{"compound": "AlGaO3", "space_group": "R-3", "system": "+1.5% isotropic strain within the (0001) plane", "method": "LDA", "calculated electronic band gap [eV]": 3.73, "measured": "AlGaO3 (alloy, R-3c): band gap 6.45 eV (film, XPS energy-loss onset)"}
{"compound": "Sm2NiAsP", "space_group": "P6_3/mmc", "method": "PBE", "unit cell dimension a [Å]": 4.101, "lattice parameter c [Å]": 14.61}